With r2SCAN, we obtain for Sn$_2$PbF$_6$ [P$\bar{1}$] a volume of 19.0 Å³/atom.

With r2SCAN, we obtain for CoZrGe [P4/nmm] a volume of 15.9 Å³/atom.

In the lab, SnMnRh2 (Fm-3m) shows a volume of 15.27 Å³/atom (diffraction). With PBE, we obtain for Heusler SnMnRh$_2$ a volume of 15.6 Å³/atom.

Calculations on Ba2HgO3 [Pnma] with r2SCAN yield a volume of 19.4 Å³/atom.

Calculations on A15 AlV$_3$ with PBE yield a volume of 13.9 Å³/atom.

Calculations on Ra3AsI3 [Pmmm] with r2SCAN yield a volume of 51.1 Å³/atom.

With HSE06, we obtain for Cs2Ag2BeP2 [C2/m] a volume of 35.0 Å³/atom.

With HSE06, we obtain for Pb$_3$BaO$_3$Cl$_2$ [P1] a volume of 27.7 Å³/atom.

Calculations on Cr$_3$O$_5$ [C2/c] with r2SCAN yield a volume of 9.5 Å³/atom.

As measured, La3Ni2O6 (I4/mmm) has a volume of 13.83 Å³/atom (298 K, diffraction). With PBE, we obtain for La$_3$Ni$_2$O$_6$ (La-326) [I4/mmm] a volume of 14.0 Å³/atom.

With r2SCAN+rVV10, we obtain for La2RuI2 [R-3m] a volume of 34.4 Å³/atom.

Calculations on LaAuAl3 [I4mm] with r2SCAN yield a volume of 20.8 Å³/atom.

With r2SCAN+U, we obtain for Mo$_2$MnLiO$_8$ [P1] a volume of 11.0 Å³/atom.

With r2SCAN, we obtain for Be$_6$Ni$_{20}$Nb$_3$ [Fm$\bar{3}$m] a volume of 10.5 Å³/atom.

With r2SCAN, we obtain for AlSbO4 [Cmmm] a volume of 10.2 Å³/atom.

With r2SCAN+rVV10, we obtain for B$_6$Se [R$\bar{3}$m] a volume of 9.5 Å³/atom.

With r2SCAN, we obtain for VMnK$_2$O$_4$ [I$\bar{4}$] a volume of 15.7 Å³/atom.

Calculations on TiNbSi [P-62m] with r2SCAN yield a volume of 15.8 Å³/atom.

Experiment gives K3ReO2C4N4 (P-1) a volume of 19.21 Å³/atom (diffraction). With r2SCAN, we obtain for K$_3$ReO$_2$C$_4$N$_4$ [P$\bar{1}$] a volume of 19.1 Å³/atom.

With PBE, we obtain for LiPdHg2Bi2 [P4222] a volume of 22.9 Å³/atom.

Calculations on MnCuSb (copper manganese antimonide) [F$\bar{4}$3m] with r2SCAN+rVV10 yield a volume of 18.5 Å³/atom.

Calculations on WLi$_3$O$_3$F$_3$ [C2/m] with r2SCAN+rVV10 yield a volume of 9.6 Å³/atom.

Calculations on ordered Ba$_{0.5}$Ca$_{0.5}$ZrO$_3$ [Pmc2$_1$] with r2SCAN yield a volume of 14.0 Å³/atom.

Calculations on AgTlOF$_2$ [Pnma] with r2SCAN yield a volume of 14.9 Å³/atom.

Calculations on ordered Hf$_{0.5}$Zr$_{0.5}$O$_2$ [I$\bar{4}$m2] with r2SCAN yield a volume of 14.2 Å³/atom.

Calculations on Al$_2$GaNb [I4/mmm] with r2SCAN yield a volume of 15.8 Å³/atom.

Calculations on VKBr$_3$ [P6$_3$/mmc] with r2SCAN+U yield a volume of 30.0 Å³/atom.

Experimentally, YGa6 (P4/nbm) has a volume of 19.07 Å³/atom (diffraction). With PBE, we obtain for YGa6 [P4/nbm] a volume of 19.5 Å³/atom.

Calculations on SnZr$_2$BaS$_6$ [Pmc2$_1$] with r2SCAN yield a volume of 24.8 Å³/atom.

Experimentally, BiPbO2Cl (Cmcm) has a volume of 19.49 Å³/atom (diffraction). With HSE06+D3, we obtain for BiPbO$_2$Cl [Cmcm] a volume of 18.7 Å³/atom.

With r2SCAN+rVV10, we obtain for Bi2CdS4 [C2/m] a volume of 24.4 Å³/atom.

Calculations on CuLu$_3$SiS$_7$ [P6$_3$] with r2SCANh yield a volume of 22.8 Å³/atom.